Calculated properties

We ran HSE06 on potassium hexafluorobismuthate (KBiF6) (space group R-3) and found that its calculated band gap is 5.6 eV.

We ran PBEsol on ScNbB4 (space group P6/mmm) and found that its calculated band gap is 0.0 eV.

We ran r2SCAN+rVV10 on Na$_{3}$VO$_{3}$S (space group R3c) and found that its calculated band gap is 3.4 eV.

We ran HSE06 on ordered Na$_{0.5}$Li$_{1.5}$S (space group P4/nmm) and found that its calculated band gap is 4.2 eV.

In the lab, BN (F-43m) shows a band gap of 6.4 eV (zincblende, 300 K). When BN (space group F-43m) is calculated with HSE06, the calculated band gap is 5.8 eV.

When Y$_{2}$GeI$_{2}$ (space group R-3m) is calculated with HSE06, the calculated band gap is 0.6 eV.

We ran r2SCAN+rVV10 on Cs2Ti2O5 (space group C2/m) and found that its calculated band gap is 3.9 eV.

In experiments on Ba2CoWO6 (Fm-3m), the optical gap is 2.32 eV (powder, surface photovoltage at room temperature). We ran r2SCAN+U on Ba2CoWO6 (space group Fm-3m) and found that its calculated band gap is 2.7 eV.

When InHSe2 (space group Cmc21) is calculated with G0W0 with spin-orbit coupling, the calculated band gap is 2.2 eV.

We ran HSE06 on SnAsBr (space group P3m1) and found that its calculated band gap is 1.9 eV.

We ran r2SCAN+D4 on ScHO (space group F-43m) and found that its calculated band gap is 3.4 eV.

When Sr$_{8}$Al$_{12}$O$_{21}$Te$_{2}$ (space group Cm) is calculated with HSE06, the calculated band gap is 3.6 eV.

In experiments on Hf2Ga (I4/mcm), the band gap is 0 eV (C16 (Al2Cu type), a metal, no gap). We ran r2SCAN on Hf2Ga (space group I4/mcm) and found that its calculated band gap is 0.0 eV.

We ran r2SCAN+rVV10 on CoSb$_{2}$O$_{3}$Br$_{2}$ (space group P-1) and found that its calculated band gap is 1.9 eV.

In the lab, Sc(IO3)3 (P63) shows a band gap of 4.52 eV (UV-vis-NIR optical absorption edge). When β-Sc(IO$_{3}$)$_{3}$ is calculated with BEEF-vdW, the calculated band gap is 3.8 eV.

When Ge$_{2}$P$_{2}$S$_{6}$ (space group P2$_{1}$/c) is calculated with TASK, the calculated band gap is 2.8 eV.